First-principles data

We ran PBEsol on MoSSe in #164 and found that its calculated smallest direct gap is 1.567 eV.
When In2GaAlP4 in Pmm2 is calculated with PET-OMAD-S (machine-learned potential), the lowest optical phonon at the zone centre (negative if imaginary) is 60.86 cm⁻¹.
When Ge2N2O in #36 (+1.2% axial strain in the [001] direction) is calculated with PBE, the lattice constant a is 9.414 Å, the lattice constant b is 5.834 Å, the lattice constant c is 5.242 Å, the density is 4.367 g/cm³, the mean distance to the nearest neighbour is 1.808 Å and the shortest distance from Ge to its first shell of neighbours is 1.781 Å. When Ge2N2O (Cmc21) is measured, a = 9.312, b = 5.755, c = 5.105 Å (time-of-flight neutron diffraction, on the paper's own axes).
We ran rigid-ion Morse (force field) on Ba2CaTi3O9 in #38 ((001) in-plane biaxial strain of +0.75%) (remark: doubtful) and found that its volume is 12.5 Å³/atom.
We ran PET-MAD-S 1.6 (machine-learned potential) on ordered Hf0.2Zr0.6Ti0.2N in #8 (+1.2% axial strain in the [001] direction) and found that its volume is 11.6 Å³/atom.
When PbHfO3 (lead hafnate) in #99 is calculated with LDA, the calculated band gap is 2.12 eV. As measured, PbHfO3 (perovskite, Pbam) has a band gap of 3.4 eV (optical measurement).
When Ru5Ir in #187 is calculated with PBE, the density of states within about 0.2 eV of the Fermi level is 0.815 states/eV per atom.
When W3NbGe2Si6 in #12 is calculated with PBE, the density is 9.224 g/cm³, the mean distance to the nearest neighbour is 2.651 Å, the lattice constant a is 8.684 Å, the lattice constant b is 3.272 Å, the lattice constant c is 12.71 Å and the β of the conventional cell is 107.2 °.
When PdNiPb in #129 is calculated with PBEsol, the density is 12.21 g/cm³, the mean distance to the nearest neighbour is 2.671 Å, the lattice constant a is 3.978 Å, the lattice constant c is 6.402 Å and the mean distance from the Pb site to its 9 nearest neighbours is 2.776 Å.
When PdNiGeSi in #6 is calculated with PBE, the volume is 14.6 Å³/atom.
We ran MACE-MPA-0 (machine-learned potential) on CrFeB8 in P2/m (+2.4% biaxial strain in the (001) plane) and found that its energy relative to the unstrained cell is 12.79 meV/atom and its mean in-plane stress, positive in tension is 11.18 GPa.
We ran PBE+D3(BJ) on BiAsSb6Se12 in Pm (-1% biaxial strain in the (001) plane) and found that its energy relative to the unstrained cell is 1.540 meV/atom and its mean in-plane stress, positive in tension is -0.942 GPa.
We ran PBE on RuCo3Si8 in #166 (-1.2% axial strain in the [1-100] direction) and found that its mean transverse strain is 0.437 %.
When B4 magnesium sulfide is calculated with MACE-MPA-0 (machine-learned potential), the elastic constant C44 is 20.45 GPa, the Poisson's ratio (Hill average) is 0.342, the longitudinal speed of sound in a polycrystal is 6.310 km/s, the transverse speed of sound in a polycrystal is 3.089 km/s and the elastic Debye temperature is 362.2 K.
We ran PBEsol on LiOsO3 (lithium osmate) in #167 ((0001) in-plane biaxial strain of -1.5%) and found that its calculated band gap is 0.00 eV.
We ran PBE on MoRe3 in #139 and found that its volume is 15.2 Å³/atom.
When B11 ZrAg is calculated with AM05, the density of states within about 0.2 eV of the Fermi level is 0.578 states/eV per atom and the mean Fermi velocity is 4.646 10⁵ m/s.
When FeSe (iron selenide) in #67 (-1.5% axial strain in the [010] direction) is calculated with LDA, the density of states within about 0.4 eV of the Fermi level is 0.625 states/eV per atom and the largest spin moment on one atom is 1.866 μB.
When Pt10Zn3Sn3 in #38 ((100) in-plane biaxial strain of -1.2%) is calculated with PBEsol, the volume is 15.5 Å³/atom.
We ran PBE+D3(BJ) on TiF2Br2 in #65 and found that its volume is 24.5 Å³/atom.
When TiSiC2 in R3m is calculated with SevenNet-0 (machine-learned potential), the elastic constant C44 is 51.97 GPa, the Poisson's ratio (Hill average) is 0.340, the longitudinal speed of sound in a polycrystal is 8.921 km/s, the transverse speed of sound in a polycrystal is 4.396 km/s and the elastic Debye temperature is 647.0 K.
We ran PBEsol on CoNiAl3 in #160 and found that its volume is 13.3 Å³/atom.
When Mn in Im-3m (at 3 GPa) is calculated with PBEsol, the net magnetic moment is 0.66 μB/atom.
We ran CHGNet 0.3.0 (machine-learned potential) on ordered InAs0.75P0.25 in #215 (+0.75% axial strain in the [001] direction) and found that its volume is 28.8 Å³/atom.